With DFT-r2SCAN, we obtain for ordered Sr2Zn0.5Cd0.5Ge2OS6 in P-4 an elastic stiffness constant C33 of 83.83 GPa, an elastic stiffness constant C44 of 18.00 GPa, a Poisson's ratio ν_H in the Hill approximation of 0.298, a longitudinal sound velocity v_l (polycrystalline) of 4.599 km/s, a transverse elastic wave velocity in the polycrystal of 2.467 km/s and a Debye temperature Θ_D from the average sound velocity of 285.7 K. Calculations on trigonal lithium hexafluorozirconate with WC yield an elastic stiffness constant C33 of 110.5 GPa, an elastic stiffness constant C44 of 50.60 GPa, a Poisson's ratio ν_H in the Hill approximation of 0.234, a longitudinal sound velocity v_l (polycrystalline) of 5.548 km/s, a transverse elastic wave velocity in the polycrystal of 3.270 km/s and a Debye temperature Θ_D from the average sound velocity of 482.4 K. With DFT-PBEsol, we obtain for CaSr5 in P4/mmm an elastic stiffness constant C33 of 16.04 GPa, an elastic stiffness constant C44 of 15.25 GPa and a Poisson's ratio ν_H in the Hill approximation of 0.284. With DFT-PBEsol, we obtain for Ba4PTe2Br in I4/mmm an elastic stiffness constant C33 of 55.41 GPa, an elastic stiffness constant C44 of 10.89 GPa, a Poisson's ratio ν_H in the Hill approximation of 0.270, a longitudinal sound velocity v_l (polycrystalline) of 3.311 km/s, a transverse elastic wave velocity in the polycrystal of 1.859 km/s and a Debye temperature Θ_D from the average sound velocity of 181.4 K. With DFT-r2SCAN, we obtain for Cd2Pt2Mg3 in R-3m (using the Mg3Pt2In2 cell parameters) an elastic stiffness constant C33 of 113.6 GPa, an elastic stiffness constant C44 of 20.02 GPa, a Poisson's ratio ν_H in the Hill approximation of 0.398, a longitudinal sound velocity v_l (polycrystalline) of 3.643 km/s, a transverse elastic wave velocity in the polycrystal of 1.502 km/s and a Debye temperature Θ_D from the average sound velocity of 189.1 K. Calculations on Fe4CrV5 in P4/mmm with rVV10 (remark: doubtful) yield an elastic stiffness constant C33 of 308.1 GPa, an elastic stiffness constant C44 of 76.02 GPa, a magnetocrystalline anisotropy K per atom (K > 0 for an easy axis) of 0.000 meV/atom, a magnetocrystalline anisotropy constant K (K > 0 for an easy axis) of -0.005 MJ/m³, a local orbital moment on the most magnetic species of 0.016 μ_B and a Poisson's ratio ν_H in the Hill approximation of 0.341. With DFT-HSE06, we obtain for NiRu2Mo3 in P-6m2 an elastic stiffness constant C33 of 521.4 GPa, an elastic stiffness constant C44 of 107.9 GPa, a Poisson's ratio ν_H in the Hill approximation of 0.329, a longitudinal sound velocity v_l (polycrystalline) of 6.328 km/s, a transverse elastic wave velocity in the polycrystal of 3.192 km/s and a Debye temperature Θ_D from the average sound velocity of 443.4 K. With DFT-HSE06, we obtain for AlCd2AgTe4 in I-42m an elastic stiffness constant C33 of 54.76 GPa, an elastic stiffness constant C44 of 21.89 GPa, a Poisson's ratio ν_H in the Hill approximation of 0.331, a longitudinal sound velocity v_l (polycrystalline) of 3.403 km/s, a transverse elastic wave velocity in the polycrystal of 1.712 km/s and a Debye temperature Θ_D from the average sound velocity of 178.1 K. Calculations on WPt4Ag3 in I4/mmm with DFT-PBEsol yield an elastic stiffness constant C33 of 265.2 GPa, an elastic stiffness constant C44 of 90.34 GPa, a Poisson's ratio ν_H in the Hill approximation of 0.339, a longitudinal sound velocity v_l (polycrystalline) of 4.217 km/s, a transverse elastic wave velocity in the polycrystal of 2.084 km/s and a Debye temperature Θ_D from the average sound velocity of 278.6 K. With DFT-HSE06, we obtain for Al4CuRh3 in P4/mmm an elastic stiffness constant C33 of 276.8 GPa, an elastic stiffness constant C44 of 117.9 GPa, a Poisson's ratio ν_H in the Hill approximation of 0.260, a longitudinal sound velocity v_l (polycrystalline) of 6.578 km/s, a transverse elastic wave velocity in the polycrystal of 3.745 km/s and a Debye temperature Θ_D from the average sound velocity of 525.5 K. With DFT-HSE06, we obtain for TaNi2ScO6 in R3 an elastic stiffness constant C33 of 289.3 GPa, an elastic stiffness constant C44 of 91.38 GPa, a maximum atom-resolved spin moment of 1.722 μ_B, a Poisson's ratio ν_H in the Hill approximation of 0.304, a longitudinal sound velocity v_l (polycrystalline) of 6.747 km/s and a transverse elastic wave velocity in the polycrystal of 3.583 km/s. With DFT (LDA), we obtain for stannic oxide in I-42d (remark: doubtful: it relaxed to a cell whose proportions differ from the given one's by over 8%) an elastic stiffness constant C33 of 6.12 GPa, an elastic stiffness constant C44 of 1.41 GPa, a Poisson's ratio ν_H in the Hill approximation of 0.326, a longitudinal sound velocity v_l (polycrystalline) of 1.853 km/s, a transverse elastic wave velocity in the polycrystal of 0.942 km/s and a Debye temperature Θ_D from the average sound velocity of 114.6 K. In experiments on SnO2 (P42/mnm), the Poisson's ratio is 0.29 (single crystal, Voigt-Reuss-Hill average of ultrasonic elastic constants), the longitudinal speed of sound is 7.046 km/s (single crystal, Voigt-Reuss-Hill average of ultrasonic elastic constants) and the transverse speed of sound is 3.809 km/s (single crystal, Voigt-Reuss-Hill average of ultrasonic elastic constants). In experiments on SnO2 (rutile, P42/mnm), the Debye temperature is 554.8 K (298 K, from elastic constants, Hill average of measured single-crystal constants). Calculations on La2MnIr3P4 in P-4m2 with DFT-r2SCAN yield an elastic stiffness constant C33 of 255.7 GPa, an elastic stiffness constant C44 of 90.34 GPa, a Poisson's ratio ν_H in the Hill approximation of 0.283, a longitudinal sound velocity v_l (polycrystalline) of 5.272 km/s, a transverse elastic wave velocity in the polycrystal of 2.902 km/s and a Debye temperature Θ_D from the average sound velocity of 376.1 K. Calculations on AlNi12Sb3 in P4/mmm (using the Ni12AlAs3 cell parameters) with DFT-PBEsol yield an elastic stiffness constant C33 of 402.4 GPa, an elastic stiffness constant C44 of 143.9 GPa, a Poisson's ratio ν_H in the Hill approximation of 0.322, a longitudinal sound velocity v_l (polycrystalline) of 6.640 km/s, a transverse elastic wave velocity in the polycrystal of 3.402 km/s and a Debye temperature Θ_D from the average sound velocity of 509.8 K. Calculations on ScCdSbS in R3m (using the CdInSbS cell parameters) with DFT-PBEsol yield an elastic stiffness constant C33 of 71.01 GPa, an elastic stiffness constant C44 of 6.70 GPa, a Poisson's ratio ν_H in the Hill approximation of 0.409, a longitudinal sound velocity v_l (polycrystalline) of 3.455 km/s, a transverse elastic wave velocity in the polycrystal of 1.358 km/s and a Debye temperature Θ_D from the average sound velocity of 147.8 K. Calculations on Ti2PBi in P6_3/mmc with vdW-DF2 yield an elastic stiffness constant C33 of 137.2 GPa, an elastic stiffness constant C44 of 68.80 GPa, a Poisson's ratio ν_H in the Hill approximation of 0.255, a longitudinal sound velocity v_l (polycrystalline) of 4.712 km/s, a transverse elastic wave velocity in the polycrystal of 2.701 km/s and a Debye temperature Θ_D from the average sound velocity of 326.2 K.